DFT results

RuRhPt6 (P4/mmm) | r²SCAN | lattice constant a 3.899 Å | lattice constant c 7.815 Å
ScTa2Al4 (I4/mmm), W at the Sc position (W_Sc), substitution level 1/4 | r²SCAN | lattice constant a 6.701 Å | lattice constant c 5.396 Å | mean distance from the doped site to its 4 nearest neighbours 2.753 Å | change in volume per atom -1.934 %
Sr2CaPt6PdB2 (C2/m), Cu substituting for Pt, 1 in 18 | r²SCAN | lattice constant a 9.605 Å | lattice constant b 5.527 Å | lattice constant c 8.364 Å | mean distance from the doped site to its 2 nearest neighbours 2.208 Å | change in volume per atom -0.378 %
Ga2O3 (P63/mmc) | HSE06 | lattice constant a 3.146 Å | lattice constant c 11.92 Å
Mg2MnCl6 (C2/m) | r²SCAN+rVV10 | lattice constant a 13.24 Å | lattice constant b 3.636 Å | lattice constant c 8.580 Å | density 2.624 g/cm³ | mean distance to the nearest neighbour 2.504 Å | β of the conventional cell 104.3 °
Ti3AlC (R-3m), S at the C position (S_C), substitution level 1/7 | r²SCAN | lattice constant a 5.950 Å | lattice constant c 7.290 Å | mean distance from the doped site to its 6 nearest neighbours 2.247 Å | change in volume per atom 2.951 %
Bi4Ta2O11 (P-1), Ge at the Bi position (Ge_Bi) (site 3 of 4), substitution level 1/8 | GGA-PBEsol | lattice constant a 6.524 Å | lattice constant b 7.618 Å | lattice constant c 9.920 Å | mean distance from the doped site to its 7 nearest neighbours 2.413 Å | change in volume per atom -1.027 %
EuAuAs (P63/mmc), Ge at the As position (Ge_As), substitution level 1/8 | GGA-PBEsol | lattice constant a 4.421 Å | lattice constant c 7.984 Å | mean distance from the doped site to its 3 nearest neighbours 2.501 Å | change in volume per atom -0.010 %
Cs2KRhCl6 (Fm-3m), Ba at the K position (Ba_K), substitution level 1/4 | r²SCAN | lattice constant a 10.70 Å | mean distance from the doped site to its 6 nearest neighbours 2.939 Å | change in volume per atom 1.550 %
Hf2Zr2S3Se5 (Pm), In at the Zr position (In_Zr) (next to 1 S and 5 Se), substitution level 1/4 | r²SCAN+D3(BJ) | lattice constant a 6.448 Å | lattice constant b 3.713 Å | lattice constant c 12.24 Å | mean distance from the doped site to its 6 nearest neighbours 2.724 Å | change in volume per atom 0.393 %
hexagonal Gd2O3 (P-3m1), N substituting for O (6-fold site), 1 in 18 | GGA-PBEsol (remark: doubtful) | lattice constant a 3.701 Å | lattice constant c 5.845 Å | mean distance from the doped site to its 6 nearest neighbours 2.584 Å | change in volume per atom 0.131 %
Zr3S2Te4 (P3m1), Se at the S position (Se_S) (site 1 of 2), 25% Se substitution | r²SCAN+D3(BJ) | lattice constant a 3.884 Å | lattice constant c 19.53 Å | mean distance from the doped site to its 3 nearest neighbours 2.683 Å | change in volume per atom 0.874 %
TaSn2 (Fddd) | r²SCAN | lattice constant a 5.668 Å | lattice constant b 9.830 Å | lattice constant c 19.25 Å | density 10.36 g/cm³ | mean distance to the nearest neighbour 2.885 Å | shortest distance between two atoms 2.838 Å; vs observed: a = 5.628, b = 9.801, c = 19.177 Å (diffraction, on the paper's own axes)
Li4OBr2 (I4/mmm), Pt at the Li position (Pt_Li) (10-fold site), substitution level 1/36 | HSE06 | lattice constant a 3.909 Å | lattice constant c 14.25 Å | mean distance from the doped site to its 2 nearest neighbours 1.944 Å | change in volume per atom 3.461 %
Ta6Mo5Co (Immm) | r²SCAN | lattice constant a 4.512 Å | lattice constant b 6.373 Å | lattice constant c 13.55 Å | density 13.85 g/cm³ | mean distance to the nearest neighbour 2.746 Å | shortest distance between two atoms 2.724 Å
Sn7Ge2Si5 (R3m) | r²SCAN | lattice constant a 4.268 Å | lattice constant c 73.59 Å
NbCrNi14 (P4/mmm) | GGA-PBEsol | lattice constant a 4.976 Å | lattice constant c 6.977 Å
Sc3In5 (Cmmm) | r²SCAN | lattice constant a 8.893 Å | lattice constant b 8.980 Å | lattice constant c 4.511 Å
L21 NbRu2Al, Au at the Nb position (Au_Nb), substitution level 1/8 | r²SCAN | lattice constant a 6.152 Å | mean distance from the doped site to its 8 nearest neighbours 2.684 Å | change in volume per atom -0.102 %
V2In (I4/mmm) | r²SCAN | lattice constant a 3.185 Å | lattice constant c 9.383 Å | density 7.559 g/cm³ | mean distance to the nearest neighbour 2.627 Å | mean distance from V to its 4 nearest neighbours 2.498 Å
SrBi2O6 (P-31m) | r²SCAN | lattice constant a 5.586 Å | lattice constant c 5.368 Å | density 6.888 g/cm³ | mean distance to the nearest neighbour 2.168 Å | shortest distance between two atoms 2.118 Å; vs observed: a = 5.541, c = 5.34 Å (diffraction)
Tl2MnSnTe4 (I-42m) | r²SCAN (remark: not the ground state) | lattice constant a 8.659 Å | lattice constant c 7.126 Å; vs observed: a = 8.45 Å
Sr3GeO5 (I4/mcm), Sn substituting for Ge, 1 in 4 | r²SCAN | lattice constant a 6.887 Å | lattice constant c 11.45 Å | mean distance from the doped site to its 4 nearest neighbours 1.924 Å | change in volume per atom 2.045 %
ZrFe4Si2 (P42/mnm) | GGA-PBEsol | lattice constant a 6.842 Å | lattice constant c 3.662 Å | density 7.184 g/cm³ | mean distance to the nearest neighbour 2.342 Å | shortest distance between two atoms 2.278 Å; vs observed: a = 7.004, c = 3.755 Å (X-ray diffraction), density 6.63 g/cm³